[PBEsol] zinc-blende InP: shear modulus (Hill average) = 32.03 GPa, Young's modulus (Hill average) = 82.80 GPa, elastic constant C11 = 94.40 GPa, elastic constant C12 = 52.69 GPa, elastic constant C44 = 42.69 GPa [experimental value: shear modulus 34 GPa, Young's modulus 86 GPa, C11 102.2 GPa (zinc blende, 300 K), C12 57.6 GPa (cubic ZnS structure), C44 46 GPa (cubic ZnS structure)]
[PBEsol] 3C-CSi (space group F4̄3m), at 15 GPa: shear modulus (Hill average) = 198.5 GPa, Young's modulus (Hill average) = 480.6 GPa, elastic constant C11 = 445.8 GPa, elastic constant C12 = 192.4 GPa, elastic constant C44 = 268.1 GPa [experimental value: CSi (F-43m) at ambient pressure: Young's modulus 450 GPa (polycrystal, CVD, average of commercial grades); CSi (cubic, F-43m) at ambient pressure: C11 390 GPa, C12 142 GPa; CSi (zinc blende (3C, beta), F-43m) at ambient pressure: shear modulus 192 GPa (quoted earlier experiment), C44 256 GPa (quoted earlier experiment)]
[PET-OMat-S (machine-learned potential)] Ni-Pd compound Ni₃Pd (space group P6₃/mmc): shear modulus (Hill average) = 60.01 GPa, Young's modulus (Hill average) = 162.6 GPa, elastic constant C11 = 282.1 GPa, elastic constant C12 = 150.8 GPa, elastic constant C13 = 126.0 GPa, elastic constant C33 = 311.5 GPa
[PET-MAD-S 1.6 (machine-learned potential)] ordered AlP₀.₇₅As₀.₂₅ (space group R3m): shear modulus (Hill average) = 45.39 GPa, Young's modulus (Hill average) = 113.7 GPa, elastic constant C11 = 146.3 GPa, elastic constant C12 = 46.70 GPa, elastic constant C13 = 36.71 GPa, elastic constant C33 = 156.7 GPa
[PBEsol] Al₃BN₂P₂ (space group P4̄m2), +1.6% uniaxial strain along [001]: shear modulus (Hill average) = 93.22 GPa, Young's modulus (Hill average) = 231.3 GPa, elastic constant C11 = 301.9 GPa, elastic constant C12 = 39.70 GPa, elastic constant C13 = 109.0 GPa, elastic constant C33 = 220.6 GPa
[PET-OMAD-S (machine-learned potential)] Ag-Cu-Al compound AgCuAl₂ (space group R3m): shear modulus (Hill average) = 20.58 GPa, Young's modulus (Hill average) = 57.81 GPa, elastic constant C11 = 141.7 GPa, elastic constant C12 = 82.21 GPa, elastic constant C13 = 67.48 GPa, elastic constant C33 = 191.6 GPa
[PET-OMAD-S (machine-learned potential)] ordered ZnTe₀.₇₅S₀.₂₅ (space group P4̄3m): shear modulus (Hill average) = 24.67 GPa, Young's modulus (Hill average) = 64.15 GPa, highest zone-centre vibration of the computed cell = 258.2 cm⁻¹, energy of mixing from ZnTe and ZnS in the F-43m structure = 40.52 meV/atom, Poisson's ratio (Hill average) = 0.300, longitudinal speed of sound in a polycrystal = 3.972 km/s
[PET-OMat-S (machine-learned potential)] Ca₃GeP (space group Pm3̄m): shear modulus (Hill average) = 22.33 GPa, Young's modulus (Hill average) = 55.58 GPa, elastic constant C11 = 85.13 GPa, elastic constant C12 = 11.82 GPa, elastic constant C44 = 15.84 GPa, Poisson's ratio (Hill average) = 0.244
[PET-OMat-S (machine-learned potential)] Ti-Ta-W compound TiTaW₂ (space group Cmm2): shear modulus (Hill average) = 55.97 GPa, Young's modulus (Hill average) = 153.7 GPa, Poisson's ratio (Hill average) = 0.373, longitudinal speed of sound in a polycrystal = 4.328 km/s, transverse speed of sound in a polycrystal = 1.948 km/s, elastic Debye temperature = 255.4 K
[LDA] Be2TeS (space group P-4m2): shear modulus (Hill average) = 53.63 GPa, Young's modulus (Hill average) = 131.2 GPa, highest zone-centre vibration of the computed cell = 628.4 cm⁻¹, Poisson's ratio (Hill average) = 0.224, longitudinal speed of sound in a polycrystal = 5.963 km/s, transverse speed of sound in a polycrystal = 3.557 km/s
[PBE] LaBr₃ (lanthanum bromide) (space group P6₃/m), on the lattice of LaCl3: shear modulus (Hill average) = 21.46 GPa, Young's modulus (Hill average) = 57.27 GPa, elastic constant C11 = 72.39 GPa, elastic constant C12 = 38.86 GPa, elastic constant C13 = 56.08 GPa
[MACE-MPA-0 (machine-learned potential)] TiVGe₂ (titanium vanadium germanide) (space group P4/mmm): shear modulus (Hill average) = 47.23 GPa, Young's modulus (Hill average) = 126.1 GPa, elastic constant C11 = 190.2 GPa, elastic constant C12 = 157.2 GPa, elastic constant C13 = 37.87 GPa, elastic constant C33 = 301.7 GPa
[PET-OMAD-S (machine-learned potential)] LiGaSi (lithium gallium silicide) (space group F4̄3m): shear modulus (Hill average) = 41.59 GPa, Young's modulus (Hill average) = 101.8 GPa, elastic constant C11 = 108.2 GPa, elastic constant C12 = 37.81 GPa, elastic constant C44 = 46.51 GPa, Poisson's ratio (Hill average) = 0.223
[MACE-MPA-0 (machine-learned potential)] NbSiC2 (space group P-4m2): shear modulus (Hill average) = 38.56 GPa, Young's modulus (Hill average) = 106.2 GPa, elastic constant C11 = 219.2 GPa, elastic constant C12 = 83.30 GPa, elastic constant C13 = 118.0 GPa, elastic constant C33 = 219.6 GPa
[PBEsol] BaGaSiH (space group P3m1): shear modulus (Hill average) = 42.22 GPa, Young's modulus (Hill average) = 100.1 GPa, elastic constant C11 = 135.3 GPa, elastic constant C12 = 26.03 GPa, elastic constant C13 = 28.15 GPa
[PET-OMAD-S (machine-learned potential)] LiNi₃H₄ (lithium nickel hydride) (space group Pm3̄m): shear modulus (Hill average) = 96.44 GPa, Young's modulus (Hill average) = 245.1 GPa, highest zone-centre vibration of the computed cell = 1256 cm⁻¹, energy of mixing from NiH and LiH in the Fm-3m structure = -22.69 meV/atom, Poisson's ratio (Hill average) = 0.271, longitudinal speed of sound in a polycrystal = 6.939 km/s
[PET-OMAD-S (machine-learned potential)] perovskite BaO₃Sn: shear modulus (Hill average) = 94.56 GPa, Young's modulus (Hill average) = 233.2 GPa, elastic constant C11 = 275.6 GPa, elastic constant C12 = 80.77 GPa, elastic constant C44 = 92.69 GPa, Poisson's ratio (Hill average) = 0.233 [experimental value: shear modulus 99.9 GPa (cubic, ceramic, 298 K, about 95% dense), Young's modulus 244 GPa (ceramic, 298 K, 95% dense), Poisson's ratio 0.221 (polycrystal, 95% dense, ultrasonic pulse-echo)]
[PBEsol] rock-salt ScP (space group Fm-3m): shear modulus (Hill average) = 68.18 GPa, Young's modulus (Hill average) = 167.9 GPa, elastic constant C11 = 241.8 GPa, elastic constant C12 = 35.28 GPa, elastic constant C44 = 51.34 GPa, highest zone-centre vibration of the computed cell = 331.3 cm⁻¹
[PBEsol] ordered Ge₀.₂₅Si₀.₇₅ (space group P3m1): shear modulus (Hill average) = 58.75 GPa, Young's modulus (Hill average) = 144.0 GPa, elastic constant C11 = 176.4 GPa, elastic constant C12 = 50.22 GPa, elastic constant C13 = 33.49 GPa
[PBEsol] chalcopyrite AlCuTe₂: shear modulus (Hill average) = 25.33 GPa, Young's modulus (Hill average) = 66.30 GPa, elastic constant C11 = 79.61 GPa, elastic constant C12 = 46.33 GPa, elastic constant C13 = 46.98 GPa
[PBEsol] Sc₂GaN₃ (scandium gallium nitride) (space group I4/mmm): shear modulus (Hill average) = 145.6 GPa, Young's modulus (Hill average) = 355.2 GPa, elastic constant C11 = 421.4 GPa, elastic constant C12 = 69.43 GPa, elastic constant C13 = 137.3 GPa
[PET-OMAD-S (machine-learned potential)] CdS (cadmium sulfide) (space group Cmc2₁): shear modulus (Hill average) = 16.59 GPa, Young's modulus (Hill average) = 45.57 GPa, highest zone-centre vibration of the computed cell = 293.9 cm⁻¹, Poisson's ratio (Hill average) = 0.374, longitudinal speed of sound in a polycrystal = 4.120 km/s, transverse speed of sound in a polycrystal = 1.850 km/s [experimental value: CdS (P63mc): longitudinal speed of sound 4.47 km/s; CdS (hexagonal, P63mc): shear modulus 15 GPa (polycrystal, 293 K), Young's modulus 42 GPa (polycrystal, 293 K), Poisson's ratio 0.38 (293 K, polycrystal average from single-crystal data); CdS (wurtzite, P63mc): transverse speed of sound 1.84 km/s]
[PET-OMAD-S (machine-learned potential)] ordered InSb₀.₇₅As₀.₂₅ (space group P4̄3m): shear modulus (Hill average) = 20.68 GPa, Young's modulus (Hill average) = 53.52 GPa, highest zone-centre vibration of the computed cell = 193.2 cm⁻¹, energy of mixing from InAs and InSb in the F-43m structure = 11.65 meV/atom, Poisson's ratio (Hill average) = 0.294, Vickers hardness (empirical estimate) = 3.122 GPa
[PET-OMAD-S (machine-learned potential)] Ti-Ag-In compound TiAg₂In (space group Fm3̄m): shear modulus (Hill average) = 23.41 GPa, Young's modulus (Hill average) = 65.52 GPa, elastic constant C11 = 111.7 GPa, elastic constant C12 = 107.1 GPa, elastic constant C44 = 67.36 GPa, Poisson's ratio (Hill average) = 0.400
[PBEsol] antifluorite K₂S: shear modulus (Hill average) = 10.03 GPa, Young's modulus (Hill average) = 25.82 GPa, elastic constant C11 = 36.13 GPa, elastic constant C12 = 12.15 GPa, elastic constant C44 = 8.91 GPa
[PBEsol] Rb₃TaO₈ (rubidium tantalum oxide) (space group I4̄2m): shear modulus (Hill average) = 14.65 GPa, Young's modulus (Hill average) = 38.17 GPa, elastic constant C11 = 76.12 GPa, elastic constant C12 = 24.21 GPa, elastic constant C13 = 15.29 GPa
[PBEsol] pyrite-type RuSe₂: shear modulus (Hill average) = 102.7 GPa, Young's modulus (Hill average) = 254.2 GPa, elastic constant C11 = 346.8 GPa, elastic constant C12 = 68.19 GPa, elastic constant C44 = 83.65 GPa
[PBEsol] cubic AsGa, -2% biaxial strain in the (001) plane: shear modulus (Hill average) = 43.47 GPa, Young's modulus (Hill average) = 109.7 GPa, energy relative to the unstrained cell = 7.328 meV/atom, Poisson's ratio (Hill average) = 0.262, longitudinal speed of sound in a polycrystal = 4.993 km/s [experimental value: unstrained AsGa (F-43m): shear modulus 46.6 GPa, Young's modulus 116 GPa, Poisson's ratio 0.24, longitudinal speed of sound 5.24 km/s]
[PET-OMAD-S (machine-learned potential)] L21 Cu₂GaSc: shear modulus (Hill average) = 35.25 GPa, Young's modulus (Hill average) = 95.41 GPa, elastic constant C11 = 131.6 GPa, elastic constant C12 = 97.06 GPa, elastic constant C44 = 56.61 GPa, Poisson's ratio (Hill average) = 0.353
[PBEsol] ZnTe (zinc telluride) (space group F4̄3m), +2% uniaxial strain along [111]: shear modulus (Hill average) = 24.01 GPa, Young's modulus (Hill average) = 61.91 GPa, energy relative to the unstrained cell = 2.126 meV/atom, Poisson's ratio (Hill average) = 0.289, longitudinal speed of sound in a polycrystal = 3.777 km/s [experimental value: unstrained ZnTe (F-43m): shear modulus 23.5 GPa, Young's modulus 61.1 GPa, Poisson's ratio 0.3 (isotropic average of measured elastic constants), longitudinal speed of sound 3.8 km/s (298 K)]
[PET-OMAD-S (machine-learned potential)] wurtzite ZnS (space group P63mc), at 10 GPa: shear modulus (Hill average) = 31.88 GPa, Young's modulus (Hill average) = 87.89 GPa, elastic constant C11 = 166.0 GPa, elastic constant C12 = 105.6 GPa, elastic constant C13 = 86.22 GPa, elastic constant C33 = 198.2 GPa [experimental value: ZnS (P63mc) at ambient pressure: shear modulus 33.3 GPa (single crystal), Young's modulus 87.3 GPa (single crystal), C11 131.2 GPa, C12 59 GPa (single crystal, ultrasonic), C13 50.9 GPa, C33 140.8 GPa]
[PBEsol] α-N₂SZr₂, -1.5% biaxial strain in the (0001) plane: shear modulus (Hill average) = 86.81 GPa, Young's modulus (Hill average) = 225.3 GPa, elastic constant C11 = 315.0 GPa, elastic constant C12 = 172.3 GPa, elastic constant C13 = 110.1 GPa